- WPb2 (P6_222): DFT (PBE) energy of formation 1.1 eV/atom
- PbSiC2 (R3m), (0001) in-plane biaxial strain of -1%: DFT (PBE) hole mass (harmonic mean over directions) 0.244 m_e, energy relative to the unstrained cell 3.017 meV/atom, mean in-plane stress, positive in tension -3.319 GPa
- GaB3N2P2 (Pmm2), external pressure of 4 GPa: rVV10 volume 13 Å³/atom
- ordered MoS0.25Se1.75 (Cm): GFN1-xTB (tight binding) (remark: doubtful: it relaxed to a cell whose proportions differ from the given one's by over 8%) mean electron mass 1.03 m_e
- L10 FeNi (P4/mmm), (001) in-plane biaxial strain of +2%: LDA (VWN) net moment 1.6 μB/atom; vs expt.: unstrained Fe0.5Ni0.5 (alloy, Fm-3m): saturation moment per atom = 1.69 μB (experimental value quoted from Swartzendruber et al.)
- YInN2 (I4_1/amd): DFT (PBEsol) mean electron mass 0.18 m_e
- α-quartz SiO2 (P3221), -1% biaxial strain in the (0001) plane: HSE06@PBE theoretical smallest direct gap 8.011 eV; vs expt.: unstrained SiO2 (P42/mnm): optical gap = 8.75 eV (single crystal, 290 K, optical absorption threshold)
- Ba2TiSnO6 (Fm-3m): SCAN (remark: doubtful: it includes the strain energy of another functional's geometry) energy of formation -3.0 eV/atom
- Mn5FeGe2 (Amm2): DFT-LDA net moment 1.7 μB/atom
- BaGdCuSe3 (Cmcm): PBE+U lattice constant a 4.211 Å, lattice constant b 14.10 Å, lattice constant c 10.80 Å; vs expt.: a = 4.184 Å (153 K, on the paper's own axes)
- Ba3Hf2SnO9 (Pmmm), in the unit cell of Ba3Ti2SnO9: DFT (PBE) mean electron mass 0.46 m_e
- Ga4Al3PAs6 (R3m), external pressure of 6 GPa: SCAN theoretical smallest direct gap 1.448 eV